Calculated properties

Task: estimate the PBEsol+D3(BJ) result for SrAlGe (space group No. 187).
Answer: density of states within about 0.4 eV of the Fermi level 0.416 states/eV per atom

Q: What does MACE-MPA-0 (machine-learned potential) give for the (1 1 0) surface plane of MnFe (space group No. 123) (slab thickness = 8.6 Å)?
A: The surface energy is 2.83 J/m².

Q: What does DFT-PBEsol give for a neutral vacant indium site (Va$_{In}$) (4-fold site) in In$_2$AlNSb$_2$ (space group No. 156) (supercell size: 24 atoms)?
A: The density of states within about 0.4 eV of the Fermi level is 0.303 states/eV per atom.

In the lab, Al2Cu (I4/mcm) shows a formation enthalpy of -9.75 kcal/mol (298 K).
Q: What does rVV10 give for theta-Al2Cu (space group I4/mcm) (remark: doubtful: it includes the strain energy of another functional's geometry)?
A: The energy of formation is -0.13 eV per atom.

Task: estimate the DFT-PBEsol result for a neutral vacant nitrogen site (Va$_{N}$) (site 5 of 8) in ordered Ge$_{0.5}$Si$_{2.5}$N$_4$ (space group No. 6) (supercell size: 28 atoms).
Answer: theoretical widest gap near the Fermi level 1.165 eV and theoretical gap between filled and empty levels 0.000 eV

Task: estimate the DFT-r2SCAN result for the (1 1 0) surface plane of Fe$_4$Co (space group No. 87) (slab thickness = 13.5 Å) (remark: doubtful: it includes the strain energy of another functional's geometry).
Answer: surface energy 2.60 J/m²

Q: What does DFT (LDA) give for a sheet of In3GaS4 (space group Cm) (1 layer) (remark: doubtful)?
A: The electron affinity is 4.45 eV.

Task: estimate the RPBE+D3 result for selenium substituting for antimony (Se$_{Sb}$) (site 3 of 3) in ordered GaP$_{0.375}$As$_{0.25}$Sb$_{0.375}$ (space group No. 6) (1 out of 6).
Answer: theoretical gap between filled and empty levels 0.000 eV

Task: estimate the PET-OMat-S+D3(BJ) (machine-learned potential) result for LaLu$_3$N$_4$ (space group No. 221).
Answer: energy of formation -1.80 eV per atom

Task: estimate the rev-vdW-DF2 result for TaWSe4 (space group P-3m1).
Answer: density of states within about 0.4 eV of the Fermi level 0.372 states/eV per atom

Task: estimate the PBE+D3(BJ) result for an atomically thin sheet of SnSTe.
Answer: density of states within about 0.4 eV of the Fermi level 0.400 states/eV per atom

As measured, unstrained Sb2Te3 (R-3m) has a = 4.271, c = 30.459 Å (single crystal, single-crystal XRD).
Task: estimate the PBE+D3(BJ) result for rhombohedral diantimony tritelluride (space group No. 166) ((0001) biaxial strain, ε$_∥$ = +2%).
Answer: lattice constant a 4.360 Å and lattice constant c 29.18 Å

Task: estimate the DFT (LDA) result for the (1 0 0) surface plane of CoNiSi$_4$ (space group No. 12) (slab thickness = 18.5 Å) (remark: doubtful: it includes the strain energy of another functional's geometry).
Answer: surface energy 1.60 J/m²

Q: What does DFT-PBEsol give for hafnium substituting for titanium (Hf$_{Ti}$) in TiW (space group No. 65) (1 out of 16)?
A: The density of states within about 0.4 eV of the Fermi level is 1.231 states/eV per atom.

Task: estimate the DFT-PBE result for Se substituting for P in zinc-blende GaP (space group F-43m) (25% Se).
Answer: lattice constant a 5.608 Å, mean distance from the doped site to its 4 nearest neighbours 2.586 Å and change in volume per atom 5.775 %

Q: What does optB86b-vdW give for Sn$_3$Si$_2$Ge (space group No. 119)?
A: The theoretical band gap is 0.00 eV.

Task: estimate the DFT-PBE result for a neutral As vacancy in AlBAsSb (space group R3m) (28-atom cell).
Answer: theoretical widest gap near the Fermi level 0.409 eV and theoretical gap between filled and empty levels 0.000 eV

Task: estimate the MACE-MPA-0 (machine-learned potential) result for the (0 0 1) surface plane of CoNi$_4$Si$_{10}$ (space group No. 12) (slab thickness = 8.1 Å).
Answer: surface energy 1.42 J/m²

Task: estimate the DFT-PBEsol result for ordered Mg$_{0.25}$Cd$_{0.25}$Zn$_{0.5}$O (space group No. 139) (remark: doubtful: the cell and its end members may not have kept one structure).
Answer: energy of mixing from MgZnO2 and CdZnO2 in the P4/mmm structure 17.11 meV/atom

Measurements on undoped ZnIn2S4 (phase not stated) find a band gap of 2.29 eV.
Task: estimate the LAK result for a neutral vacant sulfur site (Va$_{S}$) in zinc thioindate (space group No. 141) (supercell size: 28 atoms).
Answer: theoretical widest gap near the Fermi level 1.274 eV and theoretical gap between filled and empty levels 1.274 eV

Q: What does DFT-PBEsol give for Na3LiC2O6 (space group Cm)?
A: The mean electronic relative permittivity is 2.359 and the long-wavelength refractive index (mean over directions) is 1.536.

Experiment gives LiNbO3 (R3c) a volume of 10.62 Å³/atom (300 K, diffraction).
Task: estimate the DFT (LDA) result for trigonal lithium metaniobate.
Answer: volume 10.2 Å³ per atom

Q: What does revTPSS give for the (1 0 0) surface plane of ordered AlAs$_{0.5}$Sb$_{0.5}$ (space group No. 115) (slab thickness = 10.6 Å)?
A: The electron affinity is 4.48 eV.

Q: What does PBE+D3(BJ) give for an atomically thin sheet of ordered Cd$_{0.75}$Zn$_{0.25}$Cl$_2$ (space group No. 12) (1-layer)?
A: The mean distance to the nearest neighbour is 2.576 Å, the height between the outermost atoms is 3.057 Å, the lattice constant a is 3.773 Å and the lattice constant b is 13.11 Å.

Task: estimate the DFT-PBEsol result for the (11-20) surface plane of layered LiMoO$_2$ (space group No. 166) (slab thickness = 5.5 Å).
Answer: surface energy 1.54 J/m²

Task: estimate the revPBE result for a neutral Pb vacancy in Li2PbIn (space group P4/mmm) (32-atom cell, from the pure elements) (remark: doubtful: it includes the strain energy of another functional's geometry).
Answer: defect formation energy 0.63 eV

Task: estimate the DFT-PBE result for the (0001) surface plane of β-trigermanium tetranitride (slab thickness = 6.2 Å).
Answer: ionization potential 6.19 eV

Q: What does DFT (LDA) give for the (0 0 1) surface plane of tetragonal tin difluoride (slab thickness = 6.1 Å)?
A: The ionization potential is 5.91 eV.

Task: estimate the SCAN result for W3ZrGeSi4 (space group Cm) (remark: doubtful: it includes the strain energy of another functional's geometry).
Answer: energy of formation -0.06 eV per atom

Q: What does DFT-r2SCAN give for the (11-20) surface plane of PtCuAl$_4$ (space group No. 166) (slab thickness = 6.2 Å)?
A: The work function is 4.54 eV.

Task: estimate the DFT-PBEsol result for ordered NiSi$_{0.75}$Ge$_{0.25}$ (space group No. 6).
Answer: density of states within about 0.4 eV of the Fermi level 0.282 states/eV per atom

Task: estimate the DFT-PBEsol result for K4Na4O2I3Cl (space group Amm2) (remark: doubtful: it relaxed to a cell whose proportions differ from the given one's by over 8%).
Answer: energy of formation -1.38 eV per atom